First-principles data

Crystal  Space group  System  Method  Remark  Result  observed
1T'-TaTe2  C2/m  at 4.5 GPa  r2SCAN+D3(BJ)  -  N(E) within ~0.2 eV of E_F 0.332 states/eV per atom  -
hexagonal MnAgS2  P63/mmc  -  PBEsol  -  N(E) within ~0.2 eV of E_F 0.404 states/eV per atom; spin polarisation of the electronic states near the Fermi level -50.31 %; highest spin magnetic moment among all atomic sites 2.048 μB  -
NiAs-type ScTe  P63/mmc  -  MS1  -  N(E) within ~0.2 eV of E_F 0.731 states/eV per atom  -
tetragonal AlAg2Ti  P4/mmm  -  HSE06  -  N(E) within ~0.2 eV of E_F 0.386 states/eV per atom; spin polarisation of the electronic states near the Fermi level 8.79 %; shear modulus (VRH average) 42.20 GPa; VRH-averaged elastic modulus E 111.6 GPa; elastic stiffness coefficient c11 167.8 GPa; elastic stiffness coefficient c12 59.63 GPa  -
trigonal SnTa2S4Se2  P3m1  ε_biax = +2.4% in the (0001) plane, all other strains zero  OFR2  -  N(E) within ~0.2 eV of E_F 0.724 states/eV per atom  -
orthorhombic Al4AgMn3  Pmmm  -  PBEsol  -  N(E) within ~0.2 eV of E_F 0.884 states/eV per atom; spin polarisation of the electronic states near the Fermi level -51.66 %; highest spin magnetic moment among all atomic sites 1.714 μB  -
orthorhombic Al3Ti5  Cmmm  -  HSE06  -  N(E) within ~0.2 eV of E_F 0.576 states/eV per atom  -
tetragonal Al8Ta  I4/mmm  keeping the CrAl8 lattice  optB86b-vdW  -  N(E) within ~0.2 eV of E_F 0.541 states/eV per atom  -
tetragonal PdAu3  I4/mmm  -  PBEsol  -  N(E) within ~0.2 eV of E_F 0.328 states/eV per atom; Fermi-surface average of v_F 9.175 10⁵ m/s; shear modulus (VRH average) 32.03 GPa; VRH-averaged elastic modulus E 90.78 GPa; elastic stiffness coefficient c11 210.0 GPa; elastic stiffness coefficient c12 155.7 GPa  -
B19 AuTi martensite  -  at 7.5 gigapascals  OFR2  -  N(E) within ~0.2 eV of E_F 0.637 states/eV per atom; Fermi-surface average of v_F 3.795 10⁵ m/s; spin polarisation of the electronic states near the Fermi level 39.69 %; highest spin magnetic moment among all atomic sites 0.773 μB  AuTi (orthorhombic Pmma) at ambient pressure: ordered moment 0.15 μB (for Ti, neutron diffraction)
rhombohedral RhMgCa2O6  R-3  ε_biax = -3.6% in the (0001) plane, all other strains zero  OFR2  not the ground state  N(E) within ~0.2 eV of E_F 0.681 states/eV per atom; highest spin magnetic moment among all atomic sites 0.000 μB  -
orthorhombic AgHg2Sb  Amm2  -  MS-PBEl  -  N(E) within ~0.2 eV of E_F 0.147 states/eV per atom  -